{"compound": "tetragonal Mg8SnSiGe2", "space_group": "#139", "method": "optB88-vdW", "calculated E_gap [eV]": 0.1}
{"compound": "tetragonal MnAuNiIn", "space_group": "#129", "method": "DFT (LDA)", "calculated E_gap [eV]": 0.0}
{"compound": "Sb2S3", "system": "sheet, -0.8% uniaxial strain along a shortest lattice vector", "method": "DFT (PBEsol)", "calculated E_gap [eV]": 0.6}
{"compound": "tetragonal VMoO5", "space_group": "#85", "system": "+2.4% biaxial strain parallel to (001)", "method": "DFT (r2SCAN)", "calculated E_gap [eV]": 0.4, "experimental value": "unstrained VMoO5 (P4/n): optical gap 0.9 eV (direct allowed plot, lower of two edges, photoacoustic spectroscopy)"}
{"compound": "monoclinic ordered WGe0.25Si1.75", "space_group": "#6", "system": "+1.6% biaxial strain parallel to (001)", "method": "DFT (PBEsol)", "calculated E_gap [eV]": 0.0}
{"compound": "monoclinic TaNbN", "space_group": "#8", "method": "DFT (PBE)", "calculated E_gap [eV]": 0.0}
{"compound": "rhombohedral ordered Ta1.5Nb1.5Ge", "space_group": "#155", "method": "DFT (LDA)", "calculated E_gap [eV]": 0.0}
{"compound": "sphalerite (ZnS)", "system": "under uniaxial strain of +1% in the [110] direction", "method": "GW (G₀W₀@PBE)", "calculated E_gap [eV]": 3.1, "experimental value": "unstrained ZnS (cubic, F-43m): band gap 3.8 eV (single crystal)"}
{"compound": "gamma-MoC", "space_group": "P-6m2", "system": "on the lattice of MoN", "method": "DFT (PBE)", "calculated E_gap [eV]": 0.0, "experimental value": "unstrained MoC (phase not stated): band gap 0 eV (a metal, no gap)"}
{"compound": "hexagonal PbCdSe2", "space_group": "#187", "method": "hybrid DFT (HSE06)", "calculated E_gap [eV]": 0.0}
{"compound": "monoclinic WMoGe2Si2", "space_group": "#8", "method": "optB88-vdW", "calculated E_gap [eV]": 0.0}
{"compound": "monoclinic IrPt3Si4", "space_group": "#6", "method": "MS2", "calculated E_gap [eV]": 0.0}
{"compound": "YScAlN3", "space_group": "P3m1", "system": "+2.4% uniaxial strain along [1-100], other dimensions held", "method": "GW (G₀W₀@LDA)", "calculated E_gap [eV]": 1.2}
{"compound": "cubic Ni2SiO4", "space_group": "#227", "system": "FM spin arrangement", "method": "DFT (PBE)", "calculated E_gap [eV]": 1.0}
{"compound": "ZrPtS2Se2", "space_group": "P-3m1", "system": "on the lattice of TiPtS2Se2", "method": "r2SCAN+rVV10", "calculated E_gap [eV]": 0.2}
{"compound": "rhombohedral Cd2SnGeO6", "space_group": "#146", "system": "at 4 GPa", "method": "B3LYP", "calculated E_gap [eV]": 2.8}
{"compound": "NaVO2", "space_group": "C2/m", "system": "+2.4% biaxial strain in the (100) plane", "method": "revPBE", "calculated E_gap [eV]": 0.0}
{"compound": "InGaBi2", "space_group": "R3m", "method": "rSCAN", "calculated E_gap [eV]": 0.0}
{"compound": "rhombohedral Sc2Ni2SnTe", "space_group": "#160", "system": "at 6 GPa", "method": "DFT (LDA)", "calculated E_gap [eV]": 0.2}
{"compound": "monoclinic WMoS2Se2", "space_group": "#8", "method": "GFN1-xTB (tight binding)", "remark": "doubtful: it relaxed to a cell whose proportions differ from the given one's by over 8%", "calculated E_gap [eV]": 1.3, "experimental value": "WMoS2Se2 (alloy, P63/mmc): optical gap 1.74 eV (nanostructure, UV-Vis absorbance)"}
{"compound": "orthorhombic CaPbTi2O6", "space_group": "#25", "method": "PBE+U", "calculated E_gap [eV]": 2.8}
{"compound": "rock-salt YN", "space_group": "#225", "method": "LAK", "calculated E_gap [eV]": 0.8, "experimental value": "band gap 1.5 eV"}
{"compound": "tetragonal SiO2", "space_group": "#140", "method": "HSE06@PBE", "calculated E_gap [eV]": 6.6, "experimental value": "SiO2 (amorphous, fused silica): band gap 9.0 eV (298 K)"}
{"compound": "orthorhombic InGaAsSb", "space_group": "#25", "system": "+1.5% biaxial strain parallel to (010)", "method": "PBEsol+D3(BJ)", "calculated E_gap [eV]": 0.0}